rhombohedral SrCoF₆ (#166), +2.25% [11̄00] uniaxial strain, lateral dimensions fixed
functional: HSE06
remark: doubtful: a missing or small moment may come from starting with too little spin, or none
magnetic moment: 0.12 μB per atom

BaAu2Sn2 (P21/m)
functional: r²SCAN
shear modulus (Hill average): 21.48 GPa
Young's modulus (Hill average): 58.16 GPa
Poisson's ratio (Hill average): 0.354
longitudinal speed of sound in a polycrystal: 3.127 km/s
transverse speed of sound in a polycrystal: 1.488 km/s
elastic Debye temperature: 167.6 K

hexagonal WFe₅ (#189)
functional: HSE06
theoretical band gap: 0.00 eV

CoPt3Al4 (R3)
functional: PET-OMat-S (machine-learned potential)
shear modulus (Hill average): 74.59 GPa
Young's modulus (Hill average): 196.0 GPa
highest zone-centre vibration of the computed cell: 359.8 cm⁻¹
energy of mixing from PtAl and CoAl in the P213 structure: -0.955 meV/atom
Poisson's ratio (Hill average): 0.314
longitudinal speed of sound in a polycrystal: 5.001 km/s

NbRuPd (P63/mmc)
functional: LDA
formation energy: -0.20 eV per atom

cubic ScIr₂In (#225)
functional: AM05+SOC
density of states within about 0.2 eV of the Fermi level: 0.191 states/eV per atom
mean Fermi velocity: 3.904 10⁵ m/s

Ag2CdGeS4 (I-42m), +2% uniaxial strain along [100]
functional: PBEsol
lowest optical phonon at the zone centre (negative if imaginary): 34.91 cm⁻¹

orthorhombic BeZnTe₂ (#31)
functional: PBEsol
electron effective mass: 0.37 electron masses

SnGe (P-6m2), +1.5% uniaxial strain along [0001]
functional: PBEsol
volume: 28.9 Å³ per atom

rhombohedral TlGeI₃ (#148)
functional: r²SCAN
theoretical smallest direct gap: 2.894 eV

cubic AgAl₇ (#225)
functional: HSE06
remark: doubtful: it includes the strain energy of another functional's geometry
formation energy: 0.01 eV per atom

triclinic BeInAlSe₃S (#1)
functional: r2SCAN+rVV10
hole mass (harmonic mean over directions): 0.512 m_e
energy of mixing from BeInAlSe4 and BeInAlS4 in the I-4 structure: 3.762 meV/atom

cubic RbSrMg₄ (#216), at the lattice parameters of BaSrMg₄
functional: SCAN
remark: doubtful
density of states within about 0.2 eV of the Fermi level: 0.783 states/eV per atom

monoclinic Al₂B₂N₂SbAs (#8)
functional: PBEsol
elastic Debye temperature: 589.4 K

tetragonal LaY₂Ga (#123)
functional: PET-MAD-S 1.6 (machine-learned potential)
lowest optical phonon at the zone centre (negative if imaginary): 75.06 cm⁻¹

hexagonal Ru₄RhPt (#187)
functional: PET-MAD-S 1.6 (machine-learned potential)
volume: 13.9 Å³ per atom

L12 TiCo₃ (#221)
functional: MS-B86bl
remark: doubtful
volume: 11.6 Å³ per atom
lab value: volume 11.80 Å³/atom (diffraction)

orthorhombic RbTlGeCl₅Br (#44)
functional: HSE06+BSE
binding energy of the lowest direct exciton: 0.893 eV

TaSnSSe3 (P3m1)
functional: r2SCAN+D3(BJ)
lowest optical phonon at the zone centre (negative if imaginary): 22.55 cm⁻¹

cubic trilithium antimonide (#223)
functional: r²SCAN
volume: 17.9 Å³ per atom
lab value: Li3Sb (Fm-3m): volume 17.64 Å³/atom (diffraction)

chalcopyrite LiInS2 (I-42d)
functional: PET-OMat-S (machine-learned potential)
formation energy: -0.96 eV per atom

cubic YHfPtPd (#216)
functional: HSE06
theoretical band gap: 0.00 eV

trigonal InGaPBi (#156)
functional: HSE06
theoretical band gap: 0.00 eV

triclinic Zn₂SnSiSb₃P (#1)
functional: HSE06
theoretical band gap: 0.89 eV

monoclinic La₆As₂SbBiP₂ (#12)
functional: r²SCAN
formation energy: -1.64 eV per atom

tetragonal MnIn (#123)
functional: MACE-MPA-0 (machine-learned potential)
volume: 17.8 Å³ per atom

monoclinic AgInZrSe₃ (#11)
functional: r²SCAN
density: 5.949 g/cm³
mean distance to the nearest neighbour: 2.745 Å
lattice constant a: 8.604 Å
lattice constant b: 3.943 Å
lattice constant c: 9.495 Å
β of the conventional cell: 107.3 °

tetragonal Cd₅S₃Te₂ (#119), -2.25% uniaxial deformation along [001]
functional: HSE06
lowest optical phonon at the zone centre (negative if imaginary): 31.04 cm⁻¹

tetragonal Mg₂Zn₂SeTe₃ (#115), +0.75% shear, axes [100] and [001]
functional: PBEsol
theoretical smallest direct gap: 1.572 eV

orthorhombic Ba₂Au₂AsP (#38)
functional: PET-OMat-S (machine-learned potential)
volume: 27.4 Å³ per atom

Sc2HfN (Immm), +2.4% biaxial strain in the (001) plane
functional: r²SCAN
volume: 18.8 Å³ per atom

AgCuMgSnTe4 (I-4), -2% uniaxial strain along [001]
functional: MACE-MPA-0 (machine-learned potential)
energy relative to the unstrained cell: 0.867 meV/atom
uniaxial stress, positive in tension: -0.412 GPa